CaGa2 (P6/mmm) was studied in PBEsol, where its formation energy per atom equals -0.5 eV atom⁻¹. As measured, CaGa2 (P63/mmc) has a formation enthalpy of -116 kJ/mol (give or take 0.05, at 298 K, by liquid-gallium solution calorimetry).

KScSn2O6 (P4/mmm) was studied in MACE-MPA-0 (machine-learned potential), where its formation energy per atom equals -2.0 eV atom⁻¹.

Within PBEsol, Li4PbSe2I2 (P4/mmm) is found to have a formation energy per atom of -1.0 eV atom⁻¹.

Within PBE+D3(BJ), ordered FeS0.5Se0.5 (P4mm) (remark: doubtful) is found to have a formation energy per atom of -0.4 eV atom⁻¹.